DFT results

Compound & Space group & System & observed & Functional & Remark & Result \\
\hline
manganese nitrate & Pa-3 & - & - & r2SCAN meta-GGA & - & bulk modulus 35 GPa \\
PtPb2 & I4/mcm & - & - & the RPA on the rivals' mixture (on r2SCAN's orbitals) & - & energy above the rivals' mixture by the RPA 4 meV per atom \\
copper indium phosphide (CuIn31P32) & P-43m & - & - & HSE06 hybrid DFT & - & calculated band gap 0.00 eV \\
weberite-type TaY3O7 & C222_1 & - & - & r2SCAN meta-GGA & - & bulk modulus 148 GPa \\
Hg-Tl compound Hg2Tl7 & P-3m1 & - & - & r2SCAN+rVV10 & - & elongation of the equilibrium shape 1; flatness of the equilibrium shape 1.04; share of the equilibrium shape on its main form of face 21 %; mean surface energy of the equilibrium shape 0.496 J/m²; formation energy of a 5 nm particle 0.104 eV per atom; sphericity of the equilibrium shape 0.97 \\
PtGe2 & Fm-3m & (110) surface & - & r2SCAN meta-GGA & - & work function 4.65 eV \\
platinum zinc phosphide (Pt5ZnP) & P4/mmm & (111) surface & - & r2SCAN meta-GGA & - & work function 5.25 eV \\
TiTlSbO6 & P312 & - & - & r2SCAN meta-GGA & - & volume 12.3 Å³/atom \\
La-Rh-Ga compound LaRhGa3 & I4mm & - & - & r2SCAN meta-GGA & - & magnetic moment 0.00 μB/atom \\
scandium hafnium nitride (ScHf15N8) & Imm2 & - & - & r2SCAN meta-GGA & - & density 12.76 g/cm³; energy above competing phases 36 meV/atom; cohesive energy 7.09 eV/atom; states at Fermi level 0.40 per eV per atom \\
OsSi & Pm-3m & - & - & DFT-LDA & - & magnetic moment 0.00 μB/atom \\
Zr2Ta3Si4 & P21/c & (100) surface & - & RPBE & on (100), next to Si, Ta and Zr & energy of H2's fragments side by side in RPBE -0.56 eV \\
lanthanum copper silicide (LaCu3Si2) & P6/mmm & - & - & r2SCAN meta-GGA & - & formation energy -0.28 eV/atom \\
manganese gallium nitride & Pm-3m & - & - & r2SCAN meta-GGA & - & bulk modulus 110 GPa \\
cobalt digermanide & Cmce & - & - & DFT (PBEsol) & - & shear modulus 76 GPa; Young's modulus 194 GPa \\
rock-salt LaS & Fm-3m & (100) surface & - & RPBE & - & adsorption energy of N by RPBE 0.94 eV \\
CrB-type nickel monoboride (111) surface & - & - & - & r2SCAN meta-GGA & on (111), next to B and Ni & energy of NH3's fragments side by side in r2SCAN -1.31 eV \\
Pa-Ag compound PaAg2 & P6/mmm & spin polarization neglected & - & r2SCAN+rVV10 & - & formation energy 0.10 eV/atom \\
Pr-Rh-Zn compound PrRh2Zn4 & P4_2/mnm & (221) surface & - & r2SCAN meta-GGA & - & surface energy 1.28 J/m2 \\
lanthanum zirconium oxide (La2ZrO5) & Pnma & - & - & r2SCAN meta-GGA & - & calculated band gap 4.58 eV \\
TlAg15Ga16Se24S8 & P1 & - & - & r2SCANh & - & formation energy -0.60 eV/atom \\
rock-salt indium phosphide (110) surface & - & - & InP (F-43m): work function = 4.65 eV ((110) face) & r2SCAN meta-GGA & - & work function 4.56 eV \\
cesium barium cobalt fluoride (CsBa2Co2F11) & I4/mmm & - & - & r2SCAN+U & - & largest atomic moment 3.13 μB; magnetisation 0.00 T; lead of parallel spins over the best other order -29 meV per magnetic atom \\
NdHfSbO6 & P312 & - & - & r2SCAN meta-GGA & - & volume 14.0 Å³/atom \\
tin thiohypodiphosphate & R-3 & - & Sn2P2S6 (P21/c): volume = 22.66 Å³/atom (diffraction) & r2SCAN+rVV10 & - & volume 24.1 Å³/atom \\
Cs2V5O13 & I4mm & - & - & r2SCAN+U & - & largest atomic moment 0.61 μB; magnetisation 0.00 T; lead of parallel spins over the best other order -5 meV per magnetic atom \\
Ga2TeS2 & I4_1md & - & - & HSE06 hybrid DFT & - & calculated least direct gap 3.14 eV \\
Pb16Tm7LuSb8O48 & C2 & (100) surface & - & r2SCAN meta-GGA & - & surface energy 0.84 J/m2 \\
Hf2Ge & Pnma & - & - & r2SCAN meta-GGA & - & density 12.16 g/cm³; energy above competing phases 130 meV/atom; cohesive energy 6.12 eV/atom; states at Fermi level 0.59 per eV per atom \\
lithium cobalt iron oxide (Li3CoFe2O6) & C2/m & - & - & r2SCAN meta-GGA & - & energy of a vacancy of O in a face 3.04 eV \\
bismuth gallium oxide (BiGaO3) & Pnma & (010) surface & - & HSE06, as a correction to r2SCAN+U+rVV10 & about 1.0 eV more on a face of like energy & ionisation energy by HSE06 5.84 eV; electron affinity by HSE06 at the most stable face 1.82 eV \\
Zr7ThO8Se8 & R3 & - & - & r2SCANh & - & calculated band gap 2.73 eV \\